Simulation summary

- SnInAg2 (Cmmm, no. 65), -1% biaxial strain in the (010) plane: DFT-r2SCAN mean atomic volume 20.9 Å³ per atom
- Ge2BiGaS5 (P3m1, no. 156): r2SCAN+rVV10 E_f -0.38 eV atom⁻¹
- Al2GaIn3N6 (P3m1, no. 156): MACE-MPA-0+D3(BJ) (machine-learned potential) (remark: without LO-TO splitting) highest phonon wavenumber at q = 0 (without LO–TO splitting) 768 cm-1
- rhombohedral LaGaO3, -1.2% biaxial strain in the (0001) plane: DFT-r2SCAN calculated energy gap 4.68 eV [observed: unstrained LaGaO3 (orthorhombic perovskite, Pnma): band gap = 4.4 eV]
- SnGeSb4Se8 (Cm, no. 8), +0.5% uniaxial strain along [100]: DFT-PBE ΔE vs. the undeformed cell 0.056 meV atom⁻¹, axial stress under uniaxial loading (tensile positive) 0.129 GPa
- β-HgS (F-43m), on the lattice of CdS: DFT-PBE VRH shear modulus G 14.37 GPa, Young's modulus (Voigt–Reuss–Hill average) 39.86 GPa, elastic tensor component C11 68.78 GPa, elastic tensor component C12 54.20 GPa, elastic tensor component C44 22.57 GPa, isotropic Poisson ratio (VRH) 0.388 [observed: unstrained HgS (cubic, F-43m): C11 = 81.3 GPa, C12 = 62.2 GPa, C44 = 26.4 GPa]
- Si2CGe (R3m, no. 160), +3% uniaxial strain along [0001]: PET-OMat-S (machine-learned potential) mean atomic volume 15.4 Å³ per atom
- NbSi4C5 (I-4m2): GFN1-xTB (tight binding) density of states at the Fermi energy 0.570 states/eV per atom
- thallium arsenic selenide (R3m, no. 160), +1% biaxial strain in the (10-10) plane: HSE06@PBE calculated energy gap 1.46 eV [observed: unstrained Tl3AsSe3 (R3m): band gap = 1.3 eV]
- 2H-tungsten(IV) selenide (P63/mmc, no. 194), -0.8% biaxial strain in the (0001) plane: PBE+D3(BJ) strain perpendicular to the (0001) plane 0.321 %
- HgSr2H6 (I4/mmm, no. 139): DFT-PBEsol E_f -0.30 eV atom⁻¹
- NiPtZr2Si4 (Pm, no. 6), +2% biaxial strain in the (001) plane: DFT (LDA) near-Fermi-level density of states (DOS, window half-width ≈ 0.2 eV) 0.326 states/eV per atom
- ordered InSe0.5S0.5 (P-6m2, no. 187), +3% biaxial strain in the (0001) plane: vdW-DF-cx wavenumber of the lowest-lying optical phonon at the Brillouin zone centre (negative if imaginary) 24.44 cm-1
- In3ScN4 (P-43m): AM05 calculated energy gap 1.16 eV
- cuprous hydride (P63mc, no. 186), +2% biaxial strain in the (10-10) plane: GW (G0W0 from PBEsol) calculated lowest direct band-gap energy E_dir 1.745 eV
- PbGe2SiO8 (P3m1, no. 156): HSE06@PBE calculated energy gap 3.12 eV
- In3Ni9C (P4/mmm, no. 123): MACE-MPA-0 (machine-learned potential) mean atomic volume 12.5 Å³ per atom
- InGaN2 (P3m1): SevenNet-l3i5 (machine-learned potential) E_f -0.16 eV atom⁻¹
- Al4Ni2CoRu (R-3m, no. 166), -0.8% biaxial strain in the (0001) plane: DFT-PBE mean atomic volume 12.3 Å³ per atom
- CdPb2Te3 (P-3m1): DFT-PBE E_f -0.36 eV atom⁻¹
- ordered Sn0.25Si0.25Ge0.5 (P-4m2, no. 115): HSE03 (remark: doubtful: the step to a band edge, which was taken from another method's bands, may not hold here) calculated energy gap 0.44 eV
- Zr2HfCN2 (P3m1, no. 156): DFT-PBEsol unit cell dimension a 3.236 angstrom, cell parameter along the c axis 7.918 angstrom, density ρ 9.271 g/cc, mean nearest-neighbour distance 2.275 angstrom
- Fe2SbPSe6, ultrathin sheet: revPBE near-Fermi-level density of states (DOS, window half-width ≈ 0.2 eV) 0.800 states/eV per atom, spin polarization near the Fermi level -89.71 %, maximum local spin moment 0.912 μ_B
- PbZrH3 (Cmcm, no. 63): DFT-PBE calculated energy gap 0.00 eV
- lutetium tritelluride, ultrathin sheet: DFT-PBEsol (remark: without LO-TO splitting) highest phonon wavenumber at q = 0 (without LO–TO splitting) 168 cm-1
- V2Te3 (R-3, no. 148): DFT-r2SCAN near-Fermi-level density of states (DOS, window half-width ≈ 0.2 eV) 0.808 states/eV per atom, spin polarization near the Fermi level 91.64 %, maximum local spin moment 2.203 μ_B
- nickel monotelluride, ultrathin sheet, +1.2% biaxial strain in its plane: DFT (LDA) near-Fermi-level density of states (DOS, window half-width ≈ 0.2 eV) 0.928 states/eV per atom
- PbGeSi2O8 (C2, no. 5): DFT-PBE harmonic mean of the directional hole effective masses 3.661 m_e
- ordered MoS1.5Se0.5 (P3m1, no. 156), +2.4% uniaxial strain along [1-100]: PET-MAD-S 1.6+D3(BJ) (machine-learned potential) ΔE vs. the undeformed cell 6.308 meV atom⁻¹, axial stress under uniaxial loading (tensile positive) 4.498 GPa
- NbRh3 (Pm-3m): DFT-PBEsol density ρ 11.74 g/cc, mean nearest-neighbour distance 2.718 angstrom, unit cell dimension a 3.844 angstrom, average of the 12 shortest interatomic distances from the Rh site 2.718 angstrom [observed: a = 3.857 Å (diffraction)]
- SnRbF3 (Pm-3m, no. 221): DFT-PBEsol birefringence (ne − no) 0.000
- HfCo2Si2 (I4/mmm, no. 139), +1.6% biaxial strain in the (001) plane: DFT-r2SCAN near-Fermi-level density of states (DOS, window half-width ≈ 0.2 eV) 0.512 states/eV per atom